MnSbS₂Br (C2/m) (biaxial ε∥ = -2%, (001) plane) was studied in r2SCAN meta-GGA, where its largest local spin magnetic moment μ_spin equals 4.476 Bohr magnetons, its strain energy per atom equals 5.492 meV per atom and its ⟨σ∥⟩ (tension positive) equals -1.905 GPa.

URuGa₅ (P4/mmm) was studied in r2SCAN meta-GGA (remark: not the ground state; doubtful), where its largest local spin magnetic moment μ_spin equals 2.049 Bohr magnetons.

Within HSE06 hybrid DFT, Lu₃FeO₆ (Cmc2₁) (constrained to the La₃FeO₆ lattice) is found to have a largest local spin magnetic moment μ_spin of 4.092 Bohr magnetons and a median photon energy hν for optical transitions of 10.13 eV.

Within DFT-LDA, TiNb₂Mn₃ (P4/mmm) (+3.6% strain applied along the [001] axis) is found to have a largest local spin magnetic moment μ_spin of 0.000 Bohr magnetons.

Ti2Si2O7 (C2/m) (on the lattice of Sc2Si2O7) was studied in MVS, where its largest local spin magnetic moment μ_spin equals 0.894 Bohr magnetons.

CrRuP (Pnma) (biaxial ε∥ = +2.4%, (001) plane) was studied in r2SCAN meta-GGA, where its largest local spin magnetic moment μ_spin equals 3.375 Bohr magnetons, its strain energy per atom equals 14.87 meV per atom and its ⟨σ∥⟩ (tension positive) equals 7.268 GPa.

RbCrI₃ (C2/m) (ferromagnetic) was studied in r2SCAN meta-GGA, where its largest local spin magnetic moment μ_spin equals 3.791 Bohr magnetons.

nickel tungstate (P2/c) (uniaxially strained by +4.5% along [010], zero transverse strain) was studied in DFT (PBEsol), where its largest local spin magnetic moment μ_spin equals 1.534 Bohr magnetons, its strain energy per atom equals 15.76 meV per atom and its uniaxial stress (tension positive) equals 10.66 GPa. Measurements on unstrained NiWO4 (P2/c) find an ordered moment of 2.25 μB (single crystal, for Ni, single-crystal neutron diffraction).

PbVS₃ (Cmc2₁) (ferromagnetic (100) sheets with alternating magnetization) was studied in DFT (PBEsol), where its largest local spin magnetic moment μ_spin equals 0.845 Bohr magnetons and its energy difference E − EFM (reference initialized as FM) equals 1.85 meV per V atom.

Ag₂CoSnS₄ (I4̄) was studied in DFT-LDA, where its largest local spin magnetic moment μ_spin equals 2.063 Bohr magnetons.

Within DFT (PBEsol), EuOH (R-3m) is found to have a largest local spin magnetic moment μ_spin of 6.075 Bohr magnetons.

Within HSE06 hybrid DFT, VMn₃Se₆ (R3̄) is found to have a largest local spin magnetic moment μ_spin of 4.347 Bohr magnetons.

VGaF₃ (Pm3̄m) (biaxial ε∥ = -2%, (001) plane) was studied in r2SCAN0, where its largest local spin magnetic moment μ_spin equals 2.399 Bohr magnetons, its strain energy per atom equals 7.254 meV per atom and its ⟨σ∥⟩ (tension positive) equals -4.365 GPa.

Within HSE06 hybrid DFT, MgMoF₆ (P3̄1c) is found to have a largest local spin magnetic moment μ_spin of 1.295 Bohr magnetons.

RuF₂I₂ (Cmmm) was studied in rVV10+SOC (remark: not the ground state), where its largest local spin magnetic moment μ_spin equals 0.828 Bohr magnetons and its largest single-atom μ_orb (magnitude) equals 0.083 Bohr magnetons.

Mg₂Al₂MnS₆ (C2/m) was studied in SCAN, where its largest local spin magnetic moment μ_spin equals 4.405 Bohr magnetons.